First-principles data

In experiments on Ca2SiO4 (P21/c), the formation enthalpy is -2308 kJ/mol (monoclinic). beta-Ca2SiO4 (space group P21/c) was studied in LDA, where its energy of formation equals -3.42 eV per atom. CrAg (space group P4/nmm, no. 129) was studied in r²SCAN, where its energy of formation equals 0.03 eV per atom. Within r²SCAN, RhTe3 (space group Pnnm, no. 58) is found to have an energy of formation of -0.36 eV per atom. Within r²SCAN, Zr2IrSn (space group P21/c) (no spin) is found to have an energy of formation of -0.78 eV per atom. Within r²SCAN, Sr3ScInSb4 (space group P212121) is found to have an energy of formation of -1.03 eV per atom. Experimentally, MnSe (Fm-3m) has a formation enthalpy of -156.5 kJ/mol (powder, 298 K, Knudsen effusion at 1414-1628 K). rock-salt MnSe was studied in r²SCAN+rVV10, where its energy of formation equals -0.90 eV per atom. Li4MgZnO4 (space group I-42m, no. 121) was studied in r²SCAN, where its energy of formation equals -2.01 eV per atom. YMo2N5 (space group Pnma, no. 62) was studied in r²SCAN, where its energy of formation equals -0.76 eV per atom. Within r²SCAN+rVV10, VTe (space group P6_3/mmc, no. 194) is found to have an energy of formation of -0.57 eV per atom. Within r²SCAN+rVV10, MgMnTe2 (space group P3m1) is found to have an energy of formation of -0.72 eV per atom. Within HSE06, Hg2W9O27 (space group Cmc21) is found to have an energy of formation of -1.98 eV per atom. Within r²SCAN+rVV10, HgGeMoBr6 (space group P-1) is found to have an energy of formation of -0.62 eV per atom.